As measured, V2O3 (C2/c) has a volume of 10.01 Å³/atom (diffraction). When V2O3 (C2/c) is calculated with r2SCANh, the volume is 10.0 Å³/atom.

We ran r2SCAN+rVV10 on Rb3In2Sb3 (Cmcm) and found that its volume is 36.6 Å³/atom.

Measurements on GdMgPd (P-62m) find a volume of 21.88 Å³/atom (diffraction). When GdMgPd intermetallic (P-62m, No. 189) is calculated with r2SCAN, the volume is 22.0 Å³/atom.

We ran r2SCAN+U on Co(NO$_3$)$_2$·2H$_2$O (P2$_1$/c, No. 14) and found that its volume is 9.8 Å³/atom.

In experiments on AgF (Fm-3m), the volume is 14.89 Å³/atom (diffraction). When rock-salt AgF (Fm-3m) is calculated with HSE06, the volume is 15.6 Å³/atom.

We ran r2SCAN on Mn$_4$Al$_5$ intermetallic (C2/m, No. 12) and found that its volume is 14.0 Å³/atom.

When CuTaO3 (C2/m) is calculated with r2SCAN, the volume is 13.7 Å³/atom.

When F6S (C2/m) is measured, the volume is 12.64 Å³/atom (diffraction). We ran r2SCAN+rVV10 on bcc F$_6$S and found that its volume is 13.3 Å³/atom.

When Ni$_2$RhP (nickel rhodium phosphide) (I-42m, No. 121) is calculated with r2SCAN, the volume is 11.7 Å³/atom.

As measured, TlY (Pm-3m) has a volume of 26.39 Å³/atom (diffraction). When CsCl-type TlY (non-spin-polarized) is calculated with r2SCAN, the volume is 27.1 Å³/atom.

When YFe$_4$Ge$_2$ (yttrium iron germanide) (P4$_2$/mnm, No. 136) is calculated with r2SCAN, the volume is 15.2 Å³/atom.

When Ba2B2O5 (P21/c) is calculated with r2SCAN, the volume is 15.9 Å³/atom.

When C$_{16}$H$_{15}$N$_3$ (P-1, No. 2) is calculated with r2SCAN+D4, the volume is 8.9 Å³/atom.

When Pd$_2$Sn$_3$ intermetallic (P6$_3$/mmc, No. 194) is calculated with r2SCAN, the volume is 21.5 Å³/atom.

When ZnTiF$_6$ (zinc titanium fluoride) (Fm-3m, No. 225) is calculated with r2SCAN, the volume is 14.6 Å³/atom.

Experiment gives Sc3As2 (Pnma) a volume of 20.49 Å³/atom (diffraction). We ran r2SCAN on Sc$_3$As$_2$ (scandium arsenide) (Pnma, No. 62) and found that its volume is 20.6 Å³/atom.

When B2 CaPd is calculated with r2SCAN, the volume is 21.5 Å³/atom.

We ran r2SCAN+U on O$_6$Si$_2$V (C2/c, No. 15) and found that its volume is 11.4 Å³/atom.

Measurements on BaCdS2 (Pnma) find a volume of 26.38 Å³/atom (diffraction). When BaCdS$_2$ (barium cadmium sulfide) (Pmc2$_1$, No. 26) is calculated with r2SCAN+rVV10, the volume is 27.4 Å³/atom.

Experimentally, BaNa2O6Si2 (P21) has a volume of 14.02 Å³/atom (diffraction). When BaNa$_2$O$_6$Si$_2$ (P2$_1$, No. 4) is calculated with r2SCAN, the volume is 14.1 Å³/atom.

When La$_3$MnFeSe$_7$ (lanthanum manganese iron selenide) (P6$_3$, No. 173) is calculated with r2SCAN, the volume is 25.8 Å³/atom.

We ran r2SCAN+U on CaLaCrVO6 (Pc) and found that its volume is 11.3 Å³/atom.

We ran r2SCAN on A15 AlV$_3$ and found that its volume is 14.2 Å³/atom.

When HO$_2$Y (P2$_1$/m, No. 11) is calculated with r2SCAN+rVV10, the volume is 10.9 Å³/atom.